DFT results

HSE06+D3 run on Br4 Ga1 H4 N1 in I4_1/a finished: volume = 20.2 Å³/atom
rev-vdW-DF2 run on PbTeI6 in P312 finished: volume = 43.1 Å³/atom
DFT (PBEsol) run on Na2 S1 in P6_3mc finished: volume = 21.7 Å³/atom; vs experimental value: Na2 S1 (Fm-3m): volume = 23.39 Å³/atom (diffraction)
r2SCAN meta-GGA run on Fe2 Nb1 in Fd-3m finished: volume = 13.7 Å³/atom